With HSE06, we obtain for AlNaK4O4 in I222, no. 23 a calculated least direct gap of 4.31 eV. Calculations on a crystal of WS2 with niobium doping of 10^20.5 per cm³, thermally annealed at 775 °C following 850 °C growth at anion share 0.8 under hydrogen at 10^−3 bar with r2SCAN (remark: hydrogen from H2 or its compound with the anion, whichever gives it the lower chemical potential) yield a log10 of the holes per cm³ of 20.50, a log10 of the solubility per cm³ of 20.71 and a supersaturation of -0.137 eV. Calculations on Be4Zr3H in Imm2, no. 44 with r2SCAN yield a net magnetic moment of 0.06 μB/atom. With HSE06, we obtain for cubic double perovskite AgBa2IO6 a calculated band gap of 1.60 eV. Calculations on Nb5Ga3 in I4/mcm with PBEsol yield a volume of 16.4 Å³/atom. Experimentally, it has a volume of 16.78 Å³/atom (diffraction). Calculations on TlBaOBr in P21/m with rev-vdW-DF2 yield a volume of 26.4 Å³/atom. Calculations on ZrPd3 in Pm-3m with r2SCAN yield a formation energy of -0.82 eV/atom. As measured, ZrPd3 (P63/mmc) has a formation enthalpy of -338 kJ/mol. With r2SCAN+rVV10, we obtain for ScCF in C2/m, no. 12 a volume of 13.3 Å³/atom. With GW (G0W0 from r2SCAN), we obtain for YSrAsS in R3m, no. 160 a calculated band gap of 1.47 eV. With r2SCAN+rVV10, we obtain for Pt4LaRb in P-3m1, no. 164 a volume of 20.3 Å³/atom. Calculations on the (001) surface plane of Rh5CeCsAs2 in P4/mmm, no. 123 with PBE yield a work function of 1.21 eV. With r2SCAN, we obtain for KRhGe in Pnma a calculated band gap of 0.00 eV. With PBEsol, we obtain for SiC: 4H-SiC with 3 C and 1 H added, and 1 Si removed, in charge state +1, structure b03eb7 an energy from the start of -10.00 eV. Calculations on Rh/Ru(0001) with RPBE yield a lowest exchange energy with the second layer of 0.43 eV and a height of OH above the scaling line of -0.07 eV. With r2SCAN, we obtain for TiTlSbO6 in P312, no. 149 a density of 7.07 g/cm³, an energy above competing phases of 31 meV/atom and a cohesive energy of 4.84 eV/atom. With r2SCAN, we obtain for CrLiNH in P4/mmm, no. 123 a density of 3.85 g/cm³, an energy above competing phases of 94 meV/atom, a cohesive energy of 3.62 eV/atom and a states at Fermi level of 0.33 per eV per atom. Calculations on Cu with r2SCAN yield a net magnetic moment of 0.00 μB/atom. Calculations on UCeCaO6 in P3m1, no. 156 with r2SCAN+U yield a net magnetic moment of 0.00 μB/atom. Calculations on PtRa in P63/mmc, no. 194 with r2SCAN yield a net magnetic moment of 0.00 μB/atom. Calculations on BaLaAu in Cmcm with PBE yield a net magnetic moment of 0.00 μB/atom. Calculations on γ-LiBO2 with r2SCAN yield a hole self-trapping energy of 0.89 eV and a depth of the self-trapped hole's level of 2.55 eV. With HSE06, we obtain for AlInZnSe4 in I-4, no. 82 a calculated band gap of 2.55 eV. Calculations on Al2Cd2S5 in P-4, no. 81 with r2SCAN+rVV10 yield a formation energy of -1.02 eV/atom. With r2SCAN+rVV10 with independent particles and HSE06's gap, where absorption reaches 1 per μm, we obtain for MgCd3Cl8 in R-3m (gap: HSE06, wavelength: 589, thickness: 500) a photon energy at which absorption reaches 1 per μm of 5.35 eV.